First-principles data

ordered PbS₀.₅Se₀.₅ (space group C2/m) by PW91 => average volume per atom 29 Å3/atom
V₃Pb (space group P6₃/mmc), +1% biaxial strain parallel to (0001) by PET-OMat-S (machine-learned potential) => average volume per atom 17 Å3/atom [experimental value: unstrained V3Pb (Pm-3n): volume = 15.04 Å³/atom (diffraction)]
ZnGe₂HfO₅ (space group P3m1) by LDA => average volume per atom 14 Å3/atom
AuZn₃ (space group Pm-3m) by PW91 => average volume per atom 15 Å3/atom [experimental value: AuZn3 (Pm-3n): volume = 15.43 Å³/atom (diffraction)]
CdZnSSe (space group P3m1), uniaxially strained by -1.6% along [0001] by PET-OMat-S (machine-learned potential) => average volume per atom 25 Å3/atom
MgGeN₂ (space group R-3m) by PBE => average volume per atom 10 Å3/atom
rock-salt TiC (space group Fm-3m) by SCAN => average volume per atom 10 Å3/atom [experimental value: volume = 10.13 Å³/atom (diffraction)]
BaSrTi2O6 (space group P4/mmm), -1.5% biaxial strain in the (001) plane by rigid-ion Morse (force field) => average volume per atom 12 Å3/atom
HfTaC2 (space group P-4m2), +2% biaxial strain in the (100) plane by r²SCAN+rVV10 => average volume per atom 15 Å3/atom
LaAgSb2 (space group P4/nmm), +1.2% biaxial strain in the (100) plane by PBEsol => average volume per atom 26 Å3/atom
A15 V₃Rh by PBE => average volume per atom 14 Å3/atom [experimental value: volume = 13.54 Å³/atom (diffraction)]
Hg4Zn4S7Se (space group P3m1), -1.5% uniaxial strain along [0001] by Stillinger-Weber (force field) => average volume per atom 23 Å3/atom